PBEsol run on 15R-ZnS in R3m finished: V/N = 19.2 Å³/atom [measured: volume 19.85 Å³/atom (15-layer polytype, diffraction)]
RPBE run on SrPtAs in P63/mmc, (11-20) surface, 8.4 Å film finished: average DOS within approximately ±0.4 eV of the Fermi level = 0.663 states/eV per atom
WC run on ScInSi2O7 in C2 finished: calculated E_gap = 3.43 eV
GLLB-SC run on ZnO (zinc(II) oxide), (11-20) surface, slab thickness = 4.9 Å finished: calculated minimum direct band gap = 3.620 eV [measured: bulk ZnO (wurtzite, P63mc): band gap 3.37 eV (bulk)]
PBEsol run on LaPt2GeSi in P4/nmm, (100) surface, 4.4 Å film finished: E_vac − E_F = 4.17 eV
PBE run on GeSi5 in P-1, Al substituting for Ge, 1 in 4 finished: a = 3.895 angstrom, cell length b = 6.779 angstrom, lattice constant c = 10.36 angstrom, ⟨d⟩ from the doped site to its 4 NNs = 2.445 angstrom, relative variation of the volume per atom = 0.485 %
PBEsol run on Bi2O2Se (bismuth oxyselenide) in I4/mmm, v_Se[0], 25 atoms per supercell, pure elements as reference finished: E_form = 2.62 eV
PBEsol run on MgZnSnGeO6 in R3, Cd substituting for Mg, 1 in 4 (remark: doubtful) finished: substitution energy = 3.97 eV